Q: What does optB88-vdW give for the (110) surface plane of B2 PtAl [No. 221] (6.6 Å slab)?
A: The work function φ is 4.89 eV.

Task: estimate the PET-OMAD-S (machine-learned potential) result for the (11-20) surface plane of CSi3 [No. 160] (10.0 Å slab).
Answer: specific surface energy 0.92 J/m2

Task: estimate the DFT-PBE result for In3NAsSb [No. 156].
Answer: formation energy 0.17 eV/atom

Task: estimate the DFT-PBEsol result for a neutral Zn-site vacancy (V_{Zn}) in MgZnO2 [No. 8] (biaxial ε∥ = +3% on (11-20), 32 atoms/cell).
Answer: total magnetic moment per cell 2 Bohr magnetons and maximum local spin moment 0.253 Bohr magnetons

Task: estimate the DFT-PBE result for Cu on the Si site (Cu_{Si}) in NaAlSi [No. 67] (biaxial ε∥ = -1% on (110), doping level 1/8).
Answer: substitutional energy 0.67 eV

Q: What does HSEsol give for a 2D slab of Sb4SeTe5 [No. 10] (number of layers: 2)?
A: The EA is 4.47 eV.

Q: What does DFT-PBEsol give for fcc Cu?
A: The density of states within about 0.4 eV of the Fermi energy is 0.321 states/eV per atom, the Voigt–Reuss–Hill shear modulus is 60.26 GPa, the modulus of elasticity (Hill average) is 161.5 GPa, the elastic modulus C11 is 209.5 GPa, the elastic modulus C12 is 147.5 GPa and the elastic modulus C44 is 93.83 GPa.
Experiment gives Cu (Fm-3m) a shear modulus of 48.3 GPa (293 K, isotropic aggregate), a Young's modulus of 125 GPa (fcc), a C11 of 170 GPa (fcc), a C12 of 121.4 GPa (single crystal, 300 K) and a C44 of 75.4 GPa (fcc).

Q: What does DFT (LDA) give for the (100) surface plane of CuSe2 [No. 58] (12.4 Å slab)?
A: The specific surface energy is 0.65 J/m2.